First-principles data

When LiNbO3-type TiZnO3 (R3c) (-1.6% uniaxial strain along [1-100]) is calculated with PET-MAD-S 1.6 (machine-learned potential), the mean atomic volume is 10.2 Å3/atom.
We ran r²SCAN+SOC on BaSbAs (Amm2) (at 4.5 GPa) and found that its mean atomic volume is 29.6 Å3/atom.
We ran mBEEF on RbNa2H3 (rubidium sodium hydride) (Immm) (-0.75% uniaxial strain along [001]) and found that its mean atomic volume is 18.8 Å3/atom.
When RbBaSb (P4/nmm) is calculated with DFT (PBEsol), the mean atomic volume is 49.3 Å3/atom.
When ZrS3 (P21/m) (-2.4% biaxial strain in the (001) plane) is calculated with r²SCAN+D3(BJ), the mean atomic volume is 20.1 Å3/atom.
We ran rSCAN on In6PAs4Sb (P3m1) and found that its mean atomic volume is 28.9 Å3/atom.
We ran hybrid DFT (HSE06) on intermetallic Hf6AuSn (Pm-3) and found that its mean atomic volume is 21.1 Å3/atom.
In experiments on unstrained Ta (Im-3m), the volume is 18.01 Å³/atom (diffraction). We ran hybrid DFT (HSE06) on Ta (Im-3m) (+2.4% uniaxial strain along [111]) and found that its mean atomic volume is 18.3 Å3/atom.